According to GGA-PBEsol, YB [R-3m] (remark: without LO-TO splitting) has an ω_max(Γ) of 676 cm⁻¹.
Experiment gives ZnS (F-43m) a highest zone-centre phonon of 277 cm⁻¹ (Raman scattering at room temperature). At the r2SCAN+D3(BJ)-ATM level, zinc-blende ZnS [F-43m] (remark: without LO-TO splitting) shows an ω_max(Γ) of 279 cm⁻¹.
At the r²SCAN level, Ag₃Bi [Pmmn] (remark: without LO-TO splitting) shows an ω_max(Γ) of 138 cm⁻¹.
According to r2SCAN+D3(BJ), Sn₂TiTe₆ [P3̄m1] (remark: without LO-TO splitting) has an ω_max(Γ) of 233 cm⁻¹.
According to GGA-PBEsol, ZrGe₅O₃ [P31m] (remark: without LO-TO splitting) has an ω_max(Γ) of 492 cm⁻¹.
According to HSE, BaMgAg [P-6m2] (remark: without LO-TO splitting) has an ω_max(Γ) of 186 cm⁻¹.
At the PET-MAD-S 1.6 (machine-learned potential) level, Sn₂Ge₅Si [R3m] (remark: without LO-TO splitting) shows an ω_max(Γ) of 353 cm⁻¹.
According to GGA-PBEsol, Zr3PdAl3Si2 [P-62m] (remark: without LO-TO splitting) has an ω_max(Γ) of 358 cm⁻¹.
At the r²SCAN level, CrCoPt₂ [P4/mmm] (remark: without LO-TO splitting) shows an ω_max(Γ) of 246 cm⁻¹.
According to GGA-PBEsol, Co₃PdGeSi₃ [R3] (remark: without LO-TO splitting) has an ω_max(Γ) of 396 cm⁻¹.
According to rVV10, HfCu₃ [Pm3̄m] (remark: without LO-TO splitting) has an ω_max(Γ) of 174 cm⁻¹.
At the r2SCAN+D3(BJ) level, Mg2AsPS6 [R3] (remark: without LO-TO splitting) shows an ω_max(Γ) of 572 cm⁻¹.
Measurements on BiB3O6 (C2) find a highest zone-centre phonon of 1484 cm⁻¹ (single crystal, 300 K, polarized infrared reflectivity). According to GGA-PBEsol, alpha-BIBO [C2] (remark: without LO-TO splitting) has an ω_max(Γ) of 1457 cm⁻¹.
According to GGA-PBEsol, CaZn₂S₂Te [P3m1] (remark: without LO-TO splitting) has an ω_max(Γ) of 322 cm⁻¹.
At the r2SCAN+D3(BJ) level, selenious anhydride [Pmc2₁] (+2% strain applied along the [010] axis) (remark: without LO-TO splitting) shows an ω_max(Γ) of 931 cm⁻¹.
According to HSE, B₃AlP₃As [Amm2] (pressurized to 4.5 GPa) (remark: without LO-TO splitting) has an ω_max(Γ) of 744 cm⁻¹.
According to GGA-PBEsol, Si₄S₇O [P1] (remark: without LO-TO splitting) has an ω_max(Γ) of 963 cm⁻¹.
At the MACE-MPA-0 (machine-learned potential) level, WIrTiAl [F4̄3m] (remark: without LO-TO splitting) shows an ω_max(Γ) of 293 cm⁻¹.
At the SG4 level, AuAlSSe [I2₁2₁2₁] (remark: without LO-TO splitting) shows an ω_max(Γ) of 414 cm⁻¹.
According to r²SCAN, YSH [P6₃/mmc] ((112̄0)-plane biaxial strain: +2%) (remark: without LO-TO splitting) has an ω_max(Γ) of 1196 cm⁻¹.
At the optB88-vdW level, Pb₃SnSeTe₃ [P4/mmm] (remark: without LO-TO splitting) shows an ω_max(Γ) of 110 cm⁻¹.
At the PET-OMat-S (machine-learned potential) level, LiSnP [P6₃mc] (remark: without LO-TO splitting) shows an ω_max(Γ) of 274 cm⁻¹.
According to MACE-MPA-0 (machine-learned potential), Rb2AuBi [Cmcm] (remark: without LO-TO splitting) has an ω_max(Γ) of 146 cm⁻¹.
At the GGA-PBEsol level, In₂AlP₂As [I4̄m2] ((001)-plane biaxial strain: +1.6%) (remark: without LO-TO splitting) shows an ω_max(Γ) of 384 cm⁻¹.